Simulation summary

Al2NP (R3m, rhombohedral) was studied in PBE, where its a equals 3.481 angstrom, its length of lattice vector c equals 17.48 angstrom, its ρ equals 2.688 g cm⁻³, its average nearest-neighbor distance equals 2.040 angstrom, its min. Al–1NN distance equals 1.911 angstrom and its maximum distance from Al to its first-shell neighbors equals 2.077 angstrom.

FeMnNi2 (Imm2, orthorhombic) (+1% biaxial strain in the (100) plane) was studied in PBEsol, where its a equals 3.453 angstrom, its unit-cell parameter b equals 3.522 angstrom, its length of lattice vector c equals 7.065 angstrom, its ρ equals 8.819 g cm⁻³, its average nearest-neighbor distance equals 2.453 angstrom and its min. Mn–1NN distance equals 2.440 angstrom.

Within PBEsol, Ag2NiSn (Pm, monoclinic) (+2.25% biaxial strain in the (001) plane) is found to have an a of 5.310 angstrom, a unit-cell parameter b of 4.546 angstrom, a length of lattice vector c of 5.510 angstrom, a ρ of 9.820 g cm⁻³, an average nearest-neighbor distance of 2.680 angstrom and a min. Sn–1NN distance of 2.616 angstrom.

AsCoP (P21, monoclinic) (-2.4% biaxial strain in the (001) plane) was studied in PBE, where its a equals 5.613 angstrom, its unit-cell parameter b equals 5.598 angstrom, its length of lattice vector c equals 5.838 angstrom, its ρ equals 6.529 g cm⁻³, its average nearest-neighbor distance equals 2.245 angstrom and its min. P–1NN distance equals 2.224 angstrom.

Ge5Si3Sn2 (I-4m2, tetragonal) (+1.2% biaxial strain in the (001) plane) was studied in PBEsol, where its a equals 4.119 angstrom, its length of lattice vector c equals 28.56 angstrom, its ρ equals 4.693 g cm⁻³, its average nearest-neighbor distance equals 2.475 angstrom, its min. Si–1NN distance equals 2.441 angstrom and its maximum distance from Si to its first-shell neighbors equals 2.450 angstrom.

Ge2NiRu (Pmn21, orthorhombic) (at 5 GPa) was studied in r²SCAN, where its a equals 3.127 angstrom, its unit-cell parameter b equals 5.561 angstrom, its length of lattice vector c equals 6.316 angstrom, its ρ equals 9.225 g cm⁻³, its average nearest-neighbor distance equals 2.387 angstrom and its min. Ni–1NN distance equals 2.398 angstrom.

Within PBEsol, Hf2NbO8Ti (P2, monoclinic) (+0.75% uniaxial strain along [010]) is found to have an a of 5.531 angstrom, a unit-cell parameter b of 5.600 angstrom, a length of lattice vector c of 5.734 angstrom, a ρ of 6.651 g cm⁻³, an average nearest-neighbor distance of 1.995 angstrom and a min. O–1NN distance of 1.965 angstrom.

Within r²SCAN, MoNTa (P4/nmm, tetragonal) is found to have an a of 3.080 angstrom, a length of lattice vector c of 7.835 angstrom, a ρ of 13.00 g cm⁻³, an average nearest-neighbor distance of 2.198 angstrom, a min. Ta–1NN distance of 2.205 angstrom and a maximum distance from Ta to its first-shell neighbors of 2.271 angstrom. Measurements on it find a = 3.081, c = 7.8 Å (diffraction).